NaAl(PO4)F (C2/c): theory against experiment

Volume: calculated: r²SCAN+rVV10 10.13 Å³/atom; r²SCAN 10.24 Å³/atom | measured: 10.22 Å³/atom (diffraction)
Density: calculated: r²SCAN+rVV10 3.36 g/cm³; r²SCAN 3.32 g/cm³ | measured: 3.29 g/cm³ (lacroixite, monoclinic)